r²SCAN predicts that CoRu (R$\bar{3}$m, no. 166) has a density of states within about 0.2 eV of the Fermi level of 1.259 states/eV per atom, a mean Fermi velocity of 4.119 10⁵ m/s, a spin polarisation near the Fermi level of -13.58 % and a largest spin moment on one atom of 1.828 μB. PBE predicts that ZrCuPb (P63/mmc) (remark: doubtful) has a density of states within about 0.2 eV of the Fermi level of 0.350 states/eV per atom. revTPSS predicts that TaO$_{2}$ (tantalum dioxide) (I4$_{1}$/amd, no. 141) has a density of states within about 0.2 eV of the Fermi level of 0.224 states/eV per atom. r²SCAN predicts that Si$_{4}$GeSn$_{3}$ (Cm, no. 8) (-4.5% (001) biaxial strain) has a density of states within about 0.2 eV of the Fermi level of 0.165 states/eV per atom, an energy relative to the unstrained cell of 42.31 meV/atom and a mean in-plane stress, positive in tension of -5.899 GPa. PBE gives Pb$_{2}$CGe (P3m1, no. 156) (remark: doubtful) a density of states within about 0.2 eV of the Fermi level of 0.374 states/eV per atom and a mean Fermi velocity of 4.048 10⁵ m/s. TPSS gives Ni4CuSn5 (P4/m) a density of states within about 0.2 eV of the Fermi level of 0.556 states/eV per atom. PBE gives ZrCu (P$\bar{6}$m2, no. 187) a density of states within about 0.2 eV of the Fermi level of 0.970 states/eV per atom and a mean Fermi velocity of 3.376 10⁵ m/s. PBE predicts that EuPd$_{2}$Ge$_{2}$ (P4/nmm, no. 129) (P = 12 GPa) (remark: doubtful) has a density of states within about 0.2 eV of the Fermi level of 0.976 states/eV per atom and a spin polarisation near the Fermi level of 54.36 %. LDA gives InBP$_{2}$ (R3m, no. 160) (+3% (10$\bar{1}$0) biaxial strain) a density of states within about 0.2 eV of the Fermi level of 0.105 states/eV per atom. LDA gives NaLiTe$_{2}$ (P6$_{3}$/mmc, no. 194) (remark: doubtful) a density of states within about 0.2 eV of the Fermi level of 0.114 states/eV per atom. r²SCAN predicts that nickeline (nickel arsenide) (P6$_{3}$/mmc, no. 194) (keeping the MnAs lattice) has a density of states within about 0.2 eV of the Fermi level of 0.630 states/eV per atom, a mean Fermi velocity of 5.332 10⁵ m/s and a largest spin moment on one atom of 0.000 μB. PBEsol gives C15 ZrZn2 (Fd-3m) (at 5 GPa) a density of states within about 0.2 eV of the Fermi level of 1.234 states/eV per atom and a melting point of 1635 K. In the lab, ZrZn2 (Fd-3m) at ambient pressure shows a melting point of 1453 K (quoted from phase-diagram compilations). PBEsol predicts that Zr3CN (R3c) (-1% biaxial strain in the (10-10) plane) has a density of states within about 0.2 eV of the Fermi level of 0.768 states/eV per atom. PBE gives hcp cadmium metal (+1.5% axial strain in the [11$\bar{2}$0] direction) a density of states within about 0.2 eV of the Fermi level of 0.313 states/eV per atom, a mean Fermi velocity of 11.79 10⁵ m/s, an energy relative to the unstrained cell of 0.482 meV/atom and a uniaxial stress, positive in tension of 0.507 GPa. rSCAN predicts that TiTaIr4 (F-43m) has a density of states within about 0.2 eV of the Fermi level of 1.292 states/eV per atom. rSCAN predicts that GeSi$_{3}$C$_{6}$ (Cm, no. 8) (+1% (001) biaxial strain) has a density of states within about 0.2 eV of the Fermi level of 0.147 states/eV per atom.